LiNiO2 (lithium nickel oxide) [#123] / SevenNet-0 (machine-learned potential) / c44 61.52 GPa / polycrystalline Poisson's ratio ν (Hill average) 0.311 / longitudinal wave speed c_L in a polycrystal 6.892 km/s / speed of sound (shear waves, polycrystal) 3.607 km/s / Debye temperature from elastic constants 589.6 K
Pt (platinum) / vdW-DF-C09 / c44 71.62 GPa / polycrystalline Poisson's ratio ν (Hill average) 0.405 / longitudinal wave speed c_L in a polycrystal 4.074 km/s / speed of sound (shear waves, polycrystal) 1.631 km/s / Debye temperature from elastic constants 222.4 K [experiment: C44 76.5 GPa (fcc), Poisson's ratio 0.38 (polycrystal, 295 K), longitudinal speed of sound 3.96 km/s (polycrystal, 293 K), transverse speed of sound 1.67 km/s (polycrystal, 293 K), Debye temperature 240 K (low-temperature value)]
NiCu2Be intermetallic [#123] / MACE-MPA-0 (machine-learned potential) / c44 103.3 GPa / polycrystalline Poisson's ratio ν (Hill average) 0.315
Al4PAs3 [I-42m] / PET-OMat-S (machine-learned potential) / c44 52.79 GPa
cadmium mercury zinc selenide (CdHgZnSe3) [#156] / PBE / c44 14.50 GPa / polycrystalline Poisson's ratio ν (Hill average) 0.341 / longitudinal wave speed c_L in a polycrystal 3.361 km/s / speed of sound (shear waves, polycrystal) 1.650 km/s / Debye temperature from elastic constants 181.7 K
tantalum tungsten molybdenum nitride (TaWMo2N4) [#156] / PET-OMat-S (machine-learned potential) / c44 268.2 GPa / polycrystalline Poisson's ratio ν (Hill average) 0.244 / longitudinal wave speed c_L in a polycrystal 7.123 km/s / speed of sound (shear waves, polycrystal) 4.145 km/s / Debye temperature from elastic constants 629.2 K
TaW6 intermetallic [#139] / PET-MAD-S 1.6 (machine-learned potential) / c44 114.3 GPa
In3BP2As2 [R3m] / PET-OMAD-S (machine-learned potential) / c44 24.70 GPa / polycrystalline Poisson's ratio ν (Hill average) 0.320 / empirically estimated Vickers hardness 4.204 GPa / longitudinal wave speed c_L in a polycrystal 4.542 km/s / speed of sound (shear waves, polycrystal) 2.338 km/s / Debye temperature from elastic constants 273.7 K